Computed values

## tetragonal O6Pb2SiZr in P4mm
PBEsol results
theoretical density: 8.461 g/cm3
nearest-neighbor distance averaged over all atoms: 2.024 Å
lattice constant a: 3.995 Å
unit cell dimension c: 7.743 Å
mean distance between the silicon site and the 6 closest atoms: 1.899 Å

## tetragonal LuO4Ta in P-4m2
PBE results
theoretical density: 10.30 g/cm3
lattice constant a: 3.564 Å
unit cell dimension c: 5.327 Å
measured: LuO4Ta (phase not stated): density = 9.75 g/cm³

## monoclinic Ni2PdSi4Zr in Pm
PET-OMat-S (machine-learned potential) results
lowest ω_opt(Γ) (< 0 if imaginary): 80.87 1/cm

## rhombohedral Cd2STe6Zn5 in R3m
HSE06 results
calculated band gap: 1.09 eV

## BVSe4 in Cmmm, at 15 GPa
PBEsol results
lattice constant a: 7.513 Å
unit-cell edge length b: 8.098 Å
unit cell dimension c: 3.135 Å
theoretical density: 6.576 g/cm3
nearest-neighbor distance averaged over all atoms: 2.210 Å
mean distance between the selenium site and the 3 closest atoms: 2.262 Å

## V3MnO4F4 in Ama2
PBE+U results
formation energy from the elements: -2.75 eV atom⁻¹

## hexagonal AgAl in P-6m2
PBE results
volume per atom: 16.9 Å³/atom
measured: AgAl (R-3m): volume = 17.18 Å³/atom (diffraction)

## rhombohedral GeTe, -1.5% biaxial strain parallel to (0001)
revPBE results
E(ε) − E(0): 4.653 meV per atom
mean biaxial stress (tension positive): -1.235 GPa

## rutile HfO2 in P42/mnm, +0.8% biaxial strain in the (001) plane
PBEsol results
remark: without LO-TO splitting
highest Γ-point phonon frequency: 784 1/cm
measured: unstrained HfO2 (monoclinic, P21/c): highest zone-centre phonon = 774 cm⁻¹ (highest Raman-active mode, Raman spectroscopy)

## tetragonal BiO6Sr2V in I4/m
PBE results
formation energy from the elements: -2.25 eV atom⁻¹

## hexagonal C3Hf2Mo in P6_3mc, +1.5% [11-20] uniaxial strain
PBEsol results
electronic density of states near the Fermi level (within about 0.4 eV): 0.655 states/eV per atom
E(ε) − E(0): 0.660 meV per atom
uniaxial tensile stress (negative in compression): 0.975 GPa

## hexagonal MoN2Zr in P-6m2
MACE-MPA-0 (machine-learned potential) results
bulk modulus B: 316 GPa

## wurtzite BeTe, +1.5% strain along [11-20], no Poisson relaxation
PBEsol results
E(ε) − E(0): 1.745 meV per atom
uniaxial tensile stress (negative in compression): 1.704 GPa

## rhombohedral BiLu2Sb in R-3m
PET-OMat-S (machine-learned potential) results
elastic modulus C44: 42.89 GPa
νH: 0.275
isotropic aggregate VP: 3.136 km/s
shear sound speed (polycrystalline): 1.748 km/s
Debye temperature (elastic): 187.8 K

## trigonal Ga2InO6Sc in P-3m1, -2% biaxial strain parallel to (10-10)
HSE06 results
calculated minimum vertical band gap: 4.142 eV

## trigonal Se4SnV in P-3m1, -3.6% biaxial strain parallel to (0001), zero out-of-plane strain
LDA results
magnetic moment per atom: 0.13 μB/atom

## orthorhombic ClH2NaO in Cmcm, P = 4.5 GPa
PBEsol results
volume per atom: 11.9 Å³/atom

## tetragonal Pb5SSeTe3 in I4mm, +0.8% [001] uniaxial strain
PET-MAD-S 1.6 (machine-learned potential) results
volume per atom: 32.7 Å³/atom

## tetragonal Fe2LaSi2 in I4/mmm
r2SCAN results
volume per atom: 16.2 Å³/atom

## orthorhombic O5RbV2 in Pmmn
r2SCAN results
volume per atom: 15.5 Å³/atom

## tetragonal ordered RuGe0.5Si0.5 in P4/mmm
PBE results
remark: doubtful: it includes the strain energy of another functional's geometry
formation energy from the elements: -0.40 eV atom⁻¹

## TbAs in Fm-3m, -1.5% biaxial strain in the (001) plane
SCAN results
N(EF): 0.073 states/eV per atom
spin polarisation in the vicinity of the Fermi level: 65.36 %
largest on-site spin moment: 5.887 μ_B
measured: unstrained TbAs (Fm-3m): ordered moment = 7.7 μB (powder, for Tb, neutron diffraction)

## GeBi2Te4, sheet, -1% uniaxial strain along a shortest lattice vector
PBE0@PBE results
calculated minimum vertical band gap: 1.512 eV

## chalcopyrite CuAlSe2 in I-42d, +3% biaxial strain in the (001) plane
PBEsol results
E(ε) − E(0): 8.915 meV per atom
mean biaxial stress (tension positive): 2.210 GPa